Computed values

[optB88-vdW] Co1 Ni5 [C2/m], +2% biaxial strain in the (001) plane, other dimensions held: net spin moment = 0.80 μB/atom
[HSE06+D3(BJ)] C2H6Cd [P2_1/c], at 2 GPa: computed smallest direct gap = 5.033 eV
[PET-OMAD-S (machine-learned potential)] Al1 In5 N7 Sb1 [R3m]: formation energy = 0.10 eV per atom
[MS2] Ca1 Cl6 Sb1 Tl1 [P312]: hole effective mass (harmonic mean over directions) = 1.667 m₀
[LDA] Ag [Im-3m], +3.6% uniaxial strain along [001] (remark: doubtful): E_strain = -4.684 meV atom⁻¹
[HSE06] Os2 Pu1 Si2 [I4/mmm]: computed Eg = 0.00 eV
[HSE06] S2 Sc2 Se1 [Immm]: electron effective mass m* = 0.45 m₀
[HSE06] Ni9ZnP2 [P4/mmm]: computed Eg = 0.00 eV
[PBEsol] HfPdMn [I4mm] (remark: not the ground state): C12 = 132.2 GPa, C13 = 120.5 GPa, C33 = 206.8 GPa, C44 = 78.23 GPa, largest local magnetic moment (spin contribution) = 3.243 Bohr magnetons, VRH Poisson's ratio = 0.330
[r2SCAN] Ga2 O5 Si1 [Cmcm]: lowest photon energy hν with α ≥ 10 μm⁻¹ = 5.455 eV, reflectance at 589 nm = 8.861 %, real refractive index (589 nm) = 1.848, optical constant k at λ = 589 nm = 0.000, real refractive index (193 nm) = 2.136, optical constant k at λ = 193 nm = 0.291
[HSE06] Sr3V2O8 (strontium orthovanadate) [C2], +1.6% biaxial strain in the (001) plane: computed smallest direct gap = 5.417 eV [measured: unstrained Sr3V2O8 (R-3m): band gap = 3.45 eV (powder, 295 K, UV-visible diffuse reflectance)]
[HISS] Nb2Pd [Fmmm]: compression modulus = 201 GPa
[PBE0] SrI2 (strontium diiodide) [R-3m]: computed smallest direct gap = 5.859 eV
[LDA] Hf2 Nb1 S8 Sn1 [P2/m], +2% uniaxial strain along [001]: density of states within about 0.4 eV of the Fermi energy = 0.274 states/eV per atom
[LDA] Mo1 Nb5 [P-3m1]: V/N = 16.9 A^3/atom
[r2SCAN] YNiAl3 [Pnma], -0.75% uniaxial strain along [010]: lattice parameter along the a axis = 8.124 Å, lattice parameter b = 3.996 Å, c-axis lattice parameter = 10.63 Å, ρ = 4.400 g cm⁻³, average nearest-neighbour interatomic distance = 2.523 Å, d_min(Y–first shell) = 3.015 Å [measured: YNiAl3 (Pnma): a = 8.153 Å (polycrystal, X-ray powder diffraction, on the paper's own axes)]
[PBEsol] Cd1 Hg2 Te5 Zn2 [R3m]: formation energy = -0.27 eV per atom
[r2SCAN] MgPb3Sn2S6 [P3m1], -1% biaxial strain in the (0001) plane: E_strain = 1.480 meV atom⁻¹, mean in-plane normal stress in the tension-positive convention = -0.935 GPa
[GLLB-SC] corundum-type gallia, -1.2% biaxial strain in the (10-10) plane: computed smallest direct gap = 5.271 eV [measured: unstrained Ga2O3 (corundum, R-3c): smallest direct gap = 5.32 eV]
[r2SCAN] KLiWO4 (potassium lithium tungstate) [I-4]: formation energy = -2.34 eV per atom
[HSE06] Mg1 O3 V1 [Cmcm]: electron effective mass m* = 2.09 m₀
[TASK] C10H10Cl2CdN6O2 [P-1]: computed smallest direct gap = 3.230 eV
[rev-vdW-DF2] C20H8N2S4 [P2_1], at 3 GPa: computed Eg = 1.53 eV
[HSE06] Ag4 Co1 [Ibam], +1.5% uniaxial strain along [100], other dimensions held: net spin moment = 0.42 μB/atom